CuCoP (F-43m) by SCAN+rVV10 (remark: doubtful: a missing or small moment may come from starting with too little spin, or none) → density of electronic states g(E) within roughly 0.2 eV on either side of the Fermi level 0.760 states/eV per atom, average Fermi velocity 4.718 10⁵ m/s
AgCd2GaTe4 (I-42m), +0.5% biaxial strain in the (001) plane by DFT-HSE06 → mean atomic volume 33.2 Å3/atom
Cd2 Hg1 Te6 Zn3 (P3m1) by DFT-r2SCAN → lowest ω_opt(Γ) (< 0 if imaginary) 17.66 cm-1
AgScSe2 (R-3m) by DFT-r2SCAN → mean atomic volume 22.0 Å3/atom
Co1 Li7 (I4/mmm) by MACE-MPA-0 (machine-learned potential) (remark: without LO-TO splitting) → highest optical phonon frequency at Γ 371 cm-1
In1 K1 S2 (P3m1) by DFT-PBEsol → mean atomic volume 25.8 Å3/atom [experiment: In1 K1 S2 (C2/c): volume 27.91 Å³/atom (diffraction)]
Y2NiZn (Fm-3m) by SOGGA → Debye temperature from elastic wave velocities 299.4 K
Al7 As2 P3 Sb2 (R3m) by PET-OMat-S (machine-learned potential) → mean atomic volume 24.1 Å3/atom
Mg4 S4 Se1 Te1 Zn2 (Cm), +1.5% [001]/[010] shear strain by DFT-PBEsol → ΔE vs. the undeformed cell 0.260 meV per atom, shear stress component 0.237 GPa
NaLiMgS2 (P3m1) by DFT-PBEsol → C33 52.28 GPa, C44 21.27 GPa, Hill-averaged Poisson ratio 0.256, longitudinal sound speed in the polycrystalline material 5.762 km s⁻¹, shear sound speed (polycrystalline) 3.300 km s⁻¹, Debye temperature from elastic wave velocities 407.3 K
Ir1 Ru1 Si2 Y1 (I-4m2) by r²SCAN+SOC → ΔH_f -1.11 eV per atom
TiSiC2 (R3m), -1% uniaxial strain along [0001] by DFT-r2SCAN → ΔE vs. the undeformed cell 1.314 meV per atom, uniaxial stress σ (positive in tension) -3.471 GPa